{"compound": "tetragonal Au1 Nb1 Ti1", "space_group": "P4/nmm, No. 129", "system": "+0.8% uniaxial strain along [100]", "method": "MACE-MPA-0 (machine-learned potential)", "volume [Å³ per atom]": 17.5}
{"compound": "monoclinic Cs1 Ir3 Rb2 Te6", "space_group": "Cm, No. 8", "method": "PBEsol", "volume [Å³ per atom]": 29.2}
{"compound": "triclinic Cs2 K3 Rb1 S2 Se3 Te1", "space_group": "P1, No. 1", "method": "PET-MAD-S 1.6 (machine-learned potential)", "volume [Å³ per atom]": 39.0}
{"compound": "PbSi4C5", "space_group": "P3m1", "method": "PBEsol", "volume [Å³ per atom]": 11.7}
{"compound": "tetragonal Ba1 N2 Ti1", "space_group": "I-42d, No. 122", "system": "at 10 GPa", "method": "r²SCAN", "volume [Å³ per atom]": 15.6}
{"compound": "tetragonal F1 H2 Mg1 Rb1", "space_group": "P4/mmm, No. 123", "method": "PBEsol", "volume [Å³ per atom]": 13.4}
{"compound": "cubic Al4 Hf1 Nb1", "space_group": "F-43m, No. 216", "method": "WC", "volume [Å³ per atom]": 16.3}
{"compound": "orthorhombic Al3 As1 Ga1 Sb3", "space_group": "Pmm2, No. 25", "system": "-1.5% biaxial strain in the (100) plane", "method": "PBE0-1/3", "volume [Å³ per atom]": 26.8}
{"compound": "Ba3Cr2S6", "space_group": "I4/mmm", "method": "optPBE-vdW", "volume [Å³ per atom]": 25.5}
{"compound": "tetragonal Al5 As1 P4", "space_group": "I-4, No. 82", "system": "at 0.5 GPa", "method": "PBEsol", "volume [Å³ per atom]": 20.9}
{"compound": "SiO2", "space_group": "C2221", "method": "optB88-vdW", "volume [Å³ per atom]": 14.3, "experiment": "volume 15.08 Å³/atom (diffraction)"}
{"compound": "ZnCdGeSe4", "space_group": "I-4", "method": "LDA", "volume [Å³ per atom]": 24.5}
{"compound": "orthorhombic Ir1 Mo1 Si1", "space_group": "Imma, No. 74", "method": "HISS", "volume [Å³ per atom]": 13.8}
{"compound": "hexagonal Ga3 Mg3 Pt2 Zn1", "space_group": "P-62m, No. 189", "method": "PET-MAD-S 1.6 (machine-learned potential)", "volume [Å³ per atom]": 16.2}
{"compound": "hexagonal Mn3Sn", "space_group": "P6_3/mmc, No. 194", "method": "SevenNet-l3i5 (machine-learned potential)", "volume [Å³ per atom]": 14.3, "experiment": "volume 15.77 Å³/atom (diffraction)"}
{"compound": "GdScO3", "space_group": "Pnma", "method": "HSE06", "volume [Å³ per atom]": 12.5, "experiment": "volume 12.47 Å³/atom (diffraction)"}